Computed values

purple plague (gold dialuminide) in Fm-3m, +1% biaxial strain in the (111) plane / SCAN / mean atomic volume 18 Å^3/atom [experiment: unstrained AuAl2 (Fm-3m): volume = 18.00 Å³/atom (diffraction)]
BiNbO4 in Cmc21, -1.5% biaxial strain in the (001) plane / MACE-MPA-0 (machine-learned potential) / mean atomic volume 14 Å^3/atom [experiment: unstrained BiNbO4 (P-1): volume = 13.55 Å³/atom (diffraction)]